First-principles data

At the DFT (r2SCAN) level, AgGa2SbS2 [Cmc21] shows a V/N of 24.0 Å³/atom.

At the r2SCAN+U level, Ni7GeO12 [P1] shows a ρ of 6.08 g/cm³ and a ΔE vs. competing phases of 48 meV/atom.

According to HSEsol, of the electrons alone, at long wavelengths, orthorhombic InAlP2 [Pna21, orthorhombic] has an optical birefringence of 0.063 and a RI of 2.853. Experimentally, InAlP2 (alloy, F-43m) has a refractive index of 2.9251 (film, at 1735.21 nm, spectroscopic ellipsometry at 1.735 µm).

At the r2SCAN+rVV10 level, tetragonal Ag2ZnGeTe4 [I-42m, tetragonal] shows a theoretical VBM–CBM gap of 0.00 eV.